rhombohedral LaGaO3 (R-3c), +1.5% uniaxial strain along [0001] | PBE | strain-induced change in total energy 2.002 meV atom⁻¹ | uniaxial stress (tension positive) 3.509 GPa
Zn₂NI (P3m1) | vdW-DF-cx | bulk modulus B0 52 GPa
PdAg2 (Immm), at 6 GPa | PBE | cell length a 2.857 Å | unit-cell parameter b 3.975 Å | lattice constant c 8.506 Å | mass per unit volume 11.08 g/cm3 | mean nearest-neighbor separation 2.816 Å | shortest Ag–neighbor distance in the first coordination shell 2.813 Å
TaHf₄C₂N₃ (R3̄m), (0001) in-plane biaxial strain of +1.6% | LDA | DOS within ~0.2 eV of EF 0.280 states/eV per atom | strain-induced change in total energy 9.464 meV atom⁻¹ | mean in-plane stress (negative in compression) 8.430 GPa
rock-salt NbC (Fm-3m) | LDA | formation energy from the elements -0.66 eV atom⁻¹ [experiment: formation enthalpy = -33 kcal/mol (NaCl type, 298 K)]
β-CsCl, at 1.5 gigapascals | LDA | cell volume per atom 35.8 Å³/atom [experiment: CsCl (Fm-3m) at ambient pressure: volume = 43.24 Å³/atom (diffraction)]
aluminum antimonide (AlSb), at 3 gigapascals | PBEsol | calculated bandgap energy 1.05 eV [experiment: AlSb (F-43m) at ambient pressure: band gap = 1.6 eV (300 K)]
hafnium titanium tungsten nitride (Hf₃Ti₂WN₆) (Pm) | WC | DOS within ~0.4 eV of EF 0.365 states/eV per atom